First-principles data

cubic CrMoV₂ [No. 225]
functional: LDA
bulk modulus: 257 GPa

PdRhIn2 [P4/mmm]
functional: HSE06
calculated band gap: 0.00 eV

monoclinic HgAg₂Cl₂Br₂ [No. 5]
functional: LDA
remark: doubtful: it includes the strain energy of another functional's geometry
formation energy: -0.55 eV/atom

rhombohedral SrCO₃ [No. 160], -1.5% uniaxial strain along [0001]
functional: PBE0-1/3
calculated band gap: 7.94 eV

orthorhombic Ag₂CsBr₃ [No. 71]
functional: WC
hole mass (harmonic mean over directions): 0.737 m_e

rhombohedral Al₃GaSbAs₃ [No. 160]
functional: GGA-PBEsol
hole mass (harmonic mean over directions): 0.171 m_e
shear modulus (Hill average): 37.19 GPa
Young's modulus (Hill average): 93.97 GPa
elastic constant C11: 123.2 GPa
elastic constant C12: 41.50 GPa

orthorhombic Ag₄SrBa [No. 71], on the lattice of BaSrCu4
functional: HISS
calculated band gap: 0.00 eV

rhombohedral ZnCd₄S₃Se₂ [No. 160]
functional: PET-OMAD-S (machine-learned potential)
volume: 24.9 Å³/atom

rhombohedral RuAu₂Br₆ [No. 148]
functional: r2SCAN+rVV10
formation energy: -0.36 eV/atom

HfV2WO10 [P4]
functional: r²SCAN
volume: 13.4 Å³/atom

trigonal Sn₄Ge₇Si [No. 156]
functional: LDA
remark: doubtful: it includes the strain energy of another functional's geometry
formation energy: 0.10 eV/atom

AlN [F-43m], -1% biaxial strain in the (001) plane
functional: HSE03
calculated smallest direct gap: 5.400 eV
experiment: AlN (F-43m): smallest direct gap 5.93 eV (film, spectroscopic ellipsometry)

trigonal V₂DyO₆ [No. 162]
functional: r²SCAN
magnetic moment: 0.44 μB/atom

Hf2Rh [I4/mcm]
functional: vdW-DF3-opt1
remark: doubtful: it includes the strain energy of another functional's geometry
formation energy: -0.58 eV/atom
experiment: Hf2Rh (Fd-3m): formation enthalpy -201 kJ/mol (give or take 0.016)

monoclinic SnCu₂Y₂ [No. 10]
functional: HISS
density of states within about 0.4 eV of the Fermi level: 0.524 states/eV per atom

Th3P4-type Hf₃N₄, +3% uniaxial strain along [110]
functional: QSGW
calculated band gap: 2.03 eV
experiment: unstrained Hf3N4 (I-43d): band gap 1.8 eV (at an unstated temperature, by x-ray absorption and emission)